According to LDA, spinel Cr₂HgSe₄ has a formation energy of -0.33 eV/atom.
According to BEEF-vdW, with its ensemble's spread, LuNi (Pnma) has a formation energy of -0.50 eV/atom. When it is measured, the formation enthalpy is -95 kJ/mol (give or take 0.023, by high-temperature direct synthesis calorimetry).